[HSE06@PBE] dizinc stannate (Pbam, no. 55), biaxially strained by +1% in the (001) plane: computed direct gap Eg,dir = 2.997 eV
[HSE] Ga2 O8 W1 Zr1 (Amm2, no. 38): computed direct gap Eg,dir = 4.867 eV
[PBE+D3(BJ)] rocksalt potassium bromide (Fm-3m, no. 225): computed direct gap Eg,dir = 4.504 eV; vs measured: optical gap = 6.7 eV (lowest absorption peak)
[HSE06@PBE] Ag1 Bi1 Cl4, isolated sheet, uniaxially strained by +4% along a shortest lattice vector, transverse dimensions unchanged: computed direct gap Eg,dir = 2.936 eV
[r2SCANh] 51R-SiC (R3m): computed direct gap Eg,dir = 4.142 eV; vs measured: SiC (cubic, F-43m): smallest direct gap = 6.0 eV (300 K)
[B3LYP] scandium orthotantalate (P-4m2, no. 115): computed direct gap Eg,dir = 4.621 eV
[LAK] Pb2ZrTiO6 (I4mm), +0.8% uniaxial strain along [001]: computed direct gap Eg,dir = 3.244 eV
[PBE0@PBE] Al2 Ga1 In3 Se6, isolated sheet, in-plane strain: +1.5%, biaxial: computed direct gap Eg,dir = 3.225 eV